Simulation summary

half-Heusler GePtTi (F-43m), iridium atom occupying a platinum lattice site (IrPt), 1/8 substitution by PBE (remark: doubtful) → total spin moment ms of the cell 0.354 Bohr magnetons, maximum local spin moment 0.040 Bohr magnetons
ordered Hf0.5Ti0.5O2 (Pc), (010)-oriented surface, d_slab = 15.8 Å by HSE06 (remark: doubtful: the cells may differ in a second way, such as a distortion that only some of them made, so their differences needn't come from the stated change) → theoretical band gap 4.9 eV [experimental value: Hf0.5Ti0.5O2 (orthorhombic, Pbcn): optical gap 3.42 eV (nanostructure, nanocrystalline sputtered film, allowed indirect transition, optical transmission)]
GeSi5 (P3m1), (11-20)-oriented surface, 3.9 Å thick hydrogen-passivated film by PBE → IP 5.1 eV
fluorite-type Al2Cu, (111)-oriented surface, d_slab = 16.5 Å by PBEsol → surface energy γ 1.4 J/m²
AlIn2N3 (Cmc2_1) by MACE-MPA-0 (machine-learned potential) → mean atomic volume 14 Å3/atom
SnPb3I8 (P-3m1) by PBE+D3(BJ) → compression modulus 14 GPa
B2 AlFe, (110)-oriented surface, d_slab = 4.1 Å by PBE → mean NN distance 2.562 angstrom, film thickness t from the outermost nuclear positions 2.791 angstrom, shortest interatomic distance d_min 2.559 angstrom
AgAs2Mn2Pd (P-4m2) by PBEsol (remark: not the ground state) → mean atomic volume 16 Å3/atom
cuprite Cu2O, (111)-oriented surface, d_slab = 7.5 Å by PBE+U → IP 5.0 eV [experimental value: ionisation energy 5.78 eV ((111) face, 90 K, 6 eV laser photoemission)]
CaHfO6PbSn (Pmm2) by B3LYP → theoretical band gap 5.1 eV
ε-FeSi, (001)-oriented surface, d_slab = 6.6 Å by optB86b-vdW (remark: doubtful: it includes the strain energy of another functional's geometry) → surface energy γ 2.8 J/m²
orthorhombic BaO3Ti, neutral titanium-site vacancy (VTi), 30-atom cell, chemical potentials of the pure elements by SevenNet-l3i5 (machine-learned potential) → defect formation enthalpy ΔHf 13.6 eV
Al2As5GaIn2 (R3m), (11-20)-oriented surface, d_slab = 4.1 Å by vdW-DF-cx → EA 3.5 eV
Al4SbAs3 (P-43m) by LDA → arithmetic mean of the Voigt and Reuss shear moduli 39.56 GPa, polycrystalline Young's modulus (Hill) 99.60 GPa, elastic stiffness constant C11 105.2 GPa, elastic stiffness constant C12 50.64 GPa, elastic stiffness constant C44 50.74 GPa, ν_VRH 0.259
As3GaIn4P2 (Imm2) by PET-MAD-S 1.6 (machine-learned potential) (remark: without LO-TO splitting) → maximum zone-center phonon frequency (no LO-TO splitting) 319 cm⁻¹
ordered W0.5Mo0.5N (Pmm2) by PBEsol → density of states within about 0.4 eV of the Fermi energy 0.526 states/eV per atom